{"compound": "PdIr", "space_group": "R-3m, rhombohedral", "method": "DFT (PBEsol)", "a-axis lattice constant [angstrom]": 2.719, "cell length c [angstrom]": 13.32, "crystallographic density D_x [g/cm3]": 17.44, "mean distance to the closest neighbouring atom [angstrom]": 2.719, "minimum atomic pair distance r_min [angstrom]": 2.719}
{"compound": "NiFe2MnB2", "space_group": "Fmm2, orthorhombic", "system": "Cu on the Mn site (CuMn), on 1 of 6 sublattice sites", "method": "DFT (PBEsol)", "a-axis lattice constant [angstrom]": 4.176, "cell parameter along the b axis [angstrom]": 7.067, "cell length c [angstrom]": 7.063, "mean distance between the dopant and its 15 nearest neighbours [angstrom]": 2.470, "change in average atomic volume [%]": -0.086}
{"compound": "SiGe", "space_group": "R-3m, rhombohedral", "method": "DFT (PBEsol)", "a-axis lattice constant [angstrom]": 3.921, "cell length c [angstrom]": 19.18, "crystallographic density D_x [g/cm3]": 3.930, "mean distance to the closest neighbouring atom [angstrom]": 2.372, "minimum pair distance r_min (H atoms omitted) [angstrom]": 2.345}
{"compound": "Sn2Ge5Si", "space_group": "P3m1", "method": "DFT (PBE)", "a-axis lattice constant [angstrom]": 4.208, "cell length c [angstrom]": 13.78}
{"compound": "Pd4Se3S5", "space_group": "R3, rhombohedral", "system": "I on the S site (IS) (site 3 of 3), I doping level: 20%", "method": "DFT (r2SCAN)", "a-axis lattice constant [angstrom]": 8.602, "cell length c [angstrom]": 11.14, "mean nearest-neighbor distance d_NN of the dopant site [angstrom]": 2.659, "change in average atomic volume [%]": 7.529}
{"compound": "SnAuCu", "system": "(001) thin film, around 13 Å in thickness", "method": "DFT (PBEsol)", "a-axis lattice constant [angstrom]": 4.083, "mean distance to the closest neighbouring atom [angstrom]": 2.714, "separation of the outermost nuclei along the surface normal [angstrom]": 10.46}
{"compound": "InAlNSb", "space_group": "R3m", "system": "Ge substituting for Sb, 1 in 7", "method": "DFT (PBE)", "a-axis lattice constant [angstrom]": 3.895, "cell length c [angstrom]": 19.88, "mean distance between the dopant and its 4 nearest neighbours [angstrom]": 2.521, "change in average atomic volume [%]": -2.261}
{"compound": "Al3GaN4", "space_group": "P3m1, trigonal", "system": "O on the N site (ON) (site 1 of 4), on 1 of 16 sublattice sites", "method": "DFT (LDA)", "a-axis lattice constant [angstrom]": 3.115, "cell length c [angstrom]": 10.06, "mean distance between the dopant and its 4 nearest neighbours [angstrom]": 1.944, "change in average atomic volume [%]": 1.018}
{"compound": "V2Cl3Br3", "system": "freestanding sheet", "method": "DFT (r2SCAN)", "a-axis lattice constant [angstrom]": 6.383, "mean distance to the closest neighbouring atom [angstrom]": 2.437, "separation of the outermost nuclei along the surface normal [angstrom]": 2.813, "average bond length from Cl to its 2 closest atoms [angstrom]": 2.379}
{"compound": "Ga2InP3", "space_group": "Imm2, orthorhombic", "method": "DFT (PBEsol)", "a-axis lattice constant [angstrom]": 3.939, "cell parameter along the b axis [angstrom]": 11.83, "cell length c [angstrom]": 5.592, "crystallographic density D_x [g/cm3]": 4.425, "mean distance to the closest neighbouring atom [angstrom]": 2.381, "minimum atomic pair distance r_min [angstrom]": 2.353}
{"compound": "marcasite-type RuP2", "space_group": "Pnnm", "method": "DFT (PBEsol)", "a-axis lattice constant [angstrom]": 5.110, "cell parameter along the b axis [angstrom]": 5.874, "cell length c [angstrom]": 2.863, "crystallographic density D_x [g/cm3]": 6.301, "mean distance to the closest neighbouring atom [angstrom]": 2.273, "minimum atomic pair distance r_min [angstrom]": 2.241, "measured": "a = 5.117, b = 5.891, c = 2.871 Å (diffraction, on the paper's own axes), density = 6.261 g/cm³ (x-ray)"}
{"compound": "cotunnite-type CaH2", "space_group": "Pnma", "method": "DFT (r2SCAN)", "a-axis lattice constant [angstrom]": 5.895, "cell parameter along the b axis [angstrom]": 3.559, "cell length c [angstrom]": 6.772, "measured": "a = 5.97, b = 3.602, c = 6.834 Å (150 K, diffraction, on the paper's own axes)"}
{"compound": "delafossite CuYO2", "space_group": "R-3m, rhombohedral", "method": "DFT (PBEsol)", "a-axis lattice constant [angstrom]": 3.512, "cell length c [angstrom]": 16.93, "crystallographic density D_x [g/cm3]": 5.081, "mean distance to the closest neighbouring atom [angstrom]": 1.922, "minimum atomic pair distance r_min [angstrom]": 1.806, "measured": "a = 3.533, c = 17.136 Å (delafossite)"}
{"compound": "La3BePS4", "space_group": "P-43m, cubic", "method": "DFT (PBEsol)", "a-axis lattice constant [angstrom]": 6.074}
{"compound": "GaAl3O6", "space_group": "R3, rhombohedral", "system": "Hg on the Ga site (HgGa), on 1 of 4 sublattice sites", "method": "DFT (PBE)", "a-axis lattice constant [angstrom]": 4.923, "cell length c [angstrom]": 13.34, "mean distance between the dopant and its 6 nearest neighbours [angstrom]": 2.254, "change in average atomic volume [%]": 2.861}
{"compound": "VTi2HfO8", "space_group": "P2, monoclinic", "method": "DFT (PBEsol)", "a-axis lattice constant [angstrom]": 4.611, "cell parameter along the b axis [angstrom]": 5.511, "cell length c [angstrom]": 4.957}